Formula	Space group	System	Method	Remark	V/N [A^3/atom]	expt.
RuIrO₄	Cmmm	-	mBEEF	-	10.5	-
orthorhombic PtSi	-	uniaxial strain ε = -1% along [001]	r2SCAN+SOC	-	15.0	unstrained PtSi (Pnma): volume 14.95 Å³/atom (diffraction)
Ga2AlInAs3Sb	Cm	-1% biaxial strain in the (100) plane	PBEsol	-	25.0	-
Mn₃Sn	Pm-3m	-	r2SCAN+rVV10	not the ground state	16.3	Mn3Sn (P63/mmc): volume 15.77 Å³/atom (diffraction)